Calculated properties

| crystal | space group | case | method | result | expt. |
|---|---|---|---|---|---|
| cubic LiScNiSn | F-43m, No. 216 | - | DFT-r2SCAN | E_f -0.63 eV atom⁻¹ | - |
| ZnCN2 | R-3m | - | r2SCAN+rVV10 | average volume per atom 10.5 Å^3/atom | ZnCN2 (I-42d): volume = 13.16 Å³/atom (293 K, diffraction) |
| monoclinic SmGaTe2 | P2_1/m, No. 11 | - | derived from HSE06, and from the study of doping limits (r2SCAN+rVV10, against HSE06's band edges) | energy span from the hole-doping limit to the electron-doping limit 0.91 eV | - |
| (100) tetragonal In2TeSe4 surface | I4/m, No. 87 | - | DFT-r2SCAN | ionization energy 6.12 eV | - |
| SrCuScTe3 | Cmcm | (001) surface | DFT-r2SCAN | surface energy γ 0.41 J m-2 | - |
| monoclinic Cu2CdGeTe3S | Cm, No. 8 | - | an optimally tuned hybrid (PBE-based) | tuned short-range exact-exchange admixture 28.4 %; position variance ⟨r²⟩ − ⟨r⟩² of the tuning Wannier function 3.51 Å² | - |
| Lu2Ru2O7 | Fd-3m | interstitial Li | DFT-r2SCAN | relaxation volume Ω_rel of an interstitial lithium atom 5.0 Å³; net cell magnetic moment change ΔM for one added Li atom 0.05 μB | - |
| orthorhombic Ca2Pd4Ge3 | Cmcm, No. 63 | - | DFT-r2SCAN | average volume per atom 19.7 Å^3/atom | - |
| hexagonal YZrNi8B2 | P6/mmm, No. 191 | - | DFT-r2SCAN | density 7.86 g/cc; signed distance to the hull of all other phases (positive above) 17 meV atom⁻¹; crystal binding energy relative to isolated atoms 5.40 eV atom⁻¹; D(EF) 0.50 per eV per atom | - |
| monoclinic CsAsBr4 | C2/m, No. 12 | - | r2SCAN+rVV10 | density 4.15 g/cc; signed distance to the hull of all other phases (positive above) 47 meV atom⁻¹; crystal binding energy relative to isolated atoms 2.65 eV atom⁻¹ | - |
| rhombohedral Ga3O3(AsO4) | R3m, No. 160 | - | DFT-r2SCAN | E_f -1.81 eV atom⁻¹ | - |
| Pd5SnSe2 | I4/mmm | (001) surface | RPBE | Ead of O using RPBE 2.59 eV; adsorption energy of OH calculated with the RPBE functional 1.63 eV; ΔE(*O) − ΔE(*OH) (GGA-RPBE) 0.96 eV | - |
| orthorhombic TmWC2 | Pnma, No. 62 | - | DFT-r2SCAN | elastic shear modulus 130 GPa; elastic modulus (E) 326 GPa | - |
| rhombohedral CuAlP2S6 | R3, No. 146 | - | DFT-HSE06 | calculated minimum direct energy gap 3.35 eV | - |
| monoclinic SrBiO2(NO3) | Cm, No. 8 | - | DFT-r2SCAN | E_f -1.50 eV atom⁻¹ | - |
| orthorhombic CdInAlO4 | Imma, No. 74 | - | DFT-r2SCAN | E_f -2.16 eV atom⁻¹ | - |
| hexagonal La2Pt7Al12 | P-6, No. 174 | - | DFT-r2SCAN | E_f -1.08 eV atom⁻¹ | - |
| trigonal Bi3SeCl7 | P3m1, No. 156 | - | vdW-DF-cx | net spin moment 0.00 Bohr magnetons per atom | - |
| (112) tetragonal ordered AlAs0.5P0.5 surface | P-4m2, No. 115 | - | r2SCAN+rVV10 | ionization energy 5.77 eV | - |
| tetragonal HfGeSe | P4/nmm, No. 129 | - | r2SCAN, for its lowest face | E_surf 0.27 J m-2; Φ 4.69 eV | - |
| Fe2Ge3O8 | C2/m | - | r2SCAN+U | density 5.51 g/cc; signed distance to the hull of all other phases (positive above) 36 meV atom⁻¹ | - |
| perovskite lanthanum lutetium oxide | - | - | r2SCAN+U ΔSCF | Stokes shift ΔS for Ce³⁺ ions 0.49 eV | - |
| monoclinic Rb2ZrSe3 | C2/c, No. 15 | - | r2SCAN+rVV10 | bulk modulus K 23 GPa | - |
| α-lithium aluminium hydride | - | - | DFT-HSE06 | net spin moment 0.00 Bohr magnetons per atom | - |